DFT results

r²SCAN run on Ca₂LaCd₃ [Cmmm, #65] finished: cell volume per atom = 28.8 Å³/atom
r²SCAN run on cupromolybdite (Cu₃Mo₂O₉) finished: formation energy per atom = -1.51 eV per atom
r2SCAN+rVV10 run on Y₄C₂Cl₅ [C2/m, #12] finished: rigidity modulus = 23 GPa, modulus of elasticity = 58 GPa
r²SCAN run on CsAu₃S₂ [P3̄m1, #164] finished: net magnetization = 0.00 μ_B/atom
HSE06 run on LaScTa₂(PO₄)₄(SO₄)₂ [P1, #1] finished: calculated minimum direct band gap = 4.93 eV, calculated E_g (with SOC) = 4.87 eV, density = 3.64 g/cm3, formation energy ΔE_cp relative to the most competing phases = 48 meV/atom
r2SCAN+rVV10 run on Cu₃InSb₂ [Cmcm, #63] finished: calculated bandgap energy = 0.00 eV
HSE06 run on ZnBeO₂ [Pna2₁, #33], elements: metals finished: lowest antisite pair formation energy = 0.98 eV
r²SCAN run on La3AgSn3 [Cmcm] finished: formation energy per atom = -0.73 eV per atom
r²SCAN run on Nd₂ZnPtO₆ [P2₁/c, #14] finished: rigidity modulus = 58 GPa, modulus of elasticity = 156 GPa
r²SCAN run on ZrWAl₆ [C2/m, #12] finished: net magnetization = 0.00 μ_B/atom
r²SCAN run on AuSbTe [C2/c, #15] finished: formation energy per atom = -0.14 eV per atom
r²SCAN run on Ti₂SiN [P6₃/mmc, #194], (101̄2) surface plane finished: vacuum work function = 3.58 eV
r2SCAN+rVV10 run on Zr₂TcIn [Fm3̄m, #225] finished: bulk modulus B_0 = 146 GPa
r2SCAN+U run on alpha-CoV2O6 [C2/m] finished: cell volume per atom = 11.2 Å³/atom [experiment: CoV2O6 (C2): volume 11.12 Å³/atom (diffraction)]
HSE06 run on hexagonal perovskite Ba₅Nb₄O₁₅ finished: calculated minimum direct band gap = 4.15 eV, calculated E_g (with SOC) = 4.11 eV [experiment: smallest direct gap 3.9 eV (powder, diffuse reflectance), band gap 3.85 eV (layered perovskite)]
the study of a defect in HSE06 (with r2SCAN's lattice and size correction) run on monoclinic ScGa₇N₈ (scandium gallium nitride) [Cm, No. 8], Tc atom occupying a Ga lattice site finished: donor level below the CBM (HSE06) = 0.82 eV, HSE06 energy separation between the deepest defect level and the nearest band edge = 1.59 eV
LDA run on ytterbium dodecaboride (YbB₁₂) [Fm3̄m, #225] finished: density = 5.03 g/cm3, formation energy ΔE_cp relative to the most competing phases = -5 meV/atom, electronic DOS g(E_F) = 0.30 per eV per atom [experiment: density 4.825 g/cm³ (X-ray density)]
r2SCAN, an upper bound run on Ba2BiTaO6 [C2/m] finished: potential well depth ΔE of the polar state = 0.0 meV/atom, ferroelectric switching barrier = 0.0 meV/atom
r²SCAN run on CsCu₄S₃ [P4/mmm, #123] finished: net magnetization = 0.00 μ_B/atom
r2SCAN+rVV10 run on chalcopyrite copper gallium selenide finished: weighted surface energy γ̄ (Wulff shape) = 0.601 J m-2, proportion of the equilibrium particle surface occupied by the dominant facet type = 45 %, flatness of the Wulff polyhedron = 1, elongation of the Wulff polyhedron = 1.17, sphericity (Wulff construction) = 0.92, formation energy at a particle size of 5 nm = -0.456 eV per atom
HSE06 run on ilmenite CdTiO3 [R-3] finished: cell volume per atom = 11.8 Å³/atom [experiment: volume 11.85 Å³/atom (diffraction)]
r²SCAN run on Ti6Mn5Al [Immm], (123) surface finished: surface energy = 1.82 J m-2
r²SCAN run on Ba₃Ir₂Ga [P2₁/c, #14] finished: formation energy per atom = -0.39 eV per atom
PBE0 run on ordered Ba₀.₈₇₅Ca₀.₁₂₅O₂ [Cm, #8] finished: density = 5.33 g/cm3, formation energy ΔE_cp relative to the most competing phases = 26 meV/atom
DD-r2SCANH with spin-orbit coupling run on stibnite Sb2S3 [Pnma] finished: DD-r²SCANH E_g(min. direct) − E_g(fundamental) = 0.09 eV
G0W0@r2SCAN run on LiNb3O8 [P21/c], start: r²SCAN finished: minimum direct band gap E_g (G0W0 on r2SCAN) = 4.87 eV, ΔE_g (direct minus fundamental, G0W0 from r²SCAN) = 0.04 eV [experiment: band gap 3.76 eV (powder, diffuse reflectance)]
r²SCAN run on Ga₇Ti(BF₄)₈ [P1, #1] finished: net magnetization = 0.00 μ_B/atom
r²SCAN run on Nd₃CuGa₃ [C2/m, #12], (201̄) surface plane finished: surface energy = 0.78 J m-2
r²SCAN run on yavapaiite-type BaGe(PO₄)₂, (101) surface plane finished: surface energy = 0.77 J m-2
HSE06 run on Ag₃SbO₄ [P4₁22, #91], no spin finished: calculated minimum direct band gap = 1.46 eV, density = 7.48 g/cm3
a search for surface states (r2SCAN) run on barium zincate (BaZnO₂) [P3₁21, #152] (remark: may differ on a face or cut of like energy) finished: calculated band gap narrowing due to unoccupied surface states = 0.00 eV, calculated extent of occupied surface states into the band gap = 0.55 eV, calculated part of the energy gap E_g taken up by surface states = 0.55 eV
PBEsol run on TiZn₂Ge [P4/mmm, #123] finished: formation energy per atom = -0.34 eV per atom